Computed values

Task: estimate the DFT-PBEsol result for In3Al3N2As4 (P3m1, trigonal).
Answer: V/N 20.8 Å^3/atom

Q: What does DFT-PBEsol give for Hf2GeSiTe2 (P-4m2, tetragonal) ((001) biaxial strain, ε = +2%)?
A: The unit cell dimension a is 3.775 angstrom, the average nearest-neighbor distance is 2.796 angstrom, the smallest first-neighbour distance of silicon is 2.669 angstrom and the longest Si–X distance (X = first-shell neighbor) is 2.810 angstrom.

Task: estimate the PBE+D3(BJ) result for ordered GaP0.5As0.5 (P3m1, trigonal) (4.5 GPa).
Answer: lowest q = 0 optical phonon frequency ν_opt (minus sign if imaginary) 59.47 cm-1

Q: What does DFT-PBEsol give for L10 NiFe?
A: The theoretical density is 8.837 g cm⁻³ and the average nearest-neighbor distance is 2.468 angstrom.
In experiments on NiFe (tetrataenite, P4/mmm), the density is 8.28 g/cm³.

Task: estimate the PET-MAD-S 1.6 (machine-learned potential) result for Zr3Mo3C2N4 (P3m1, trigonal).
Answer: incompressibility 260 GPa

Task: estimate the hybrid DFT (HSE06) result for marcasite-type ruthenium diantimonide (Pnnm, orthorhombic).
Answer: calculated band-gap energy 0.57 eV
In the lab, it shows a band gap of 0.29 eV (marcasite, single crystal, electrical resistivity).

Q: What does DFT (r2SCAN) give for spinel cadmium chromium selenide (Fd-3m, cubic) (uniaxial strain ε = -1% along [111])?
A: The net spin moment is 0.86 Bohr magnetons per atom.
Experimentally, unstrained CdCr2Se4 (Fd-3m) has a saturation moment per atom of 0.8443 μB (single crystal, 4.5 K, dc saturation magnetization at 60 kOe).

Task: estimate the PBE+U result for Sr2MnV2O9 (P21).
Answer: formation energy -2.54 eV/atom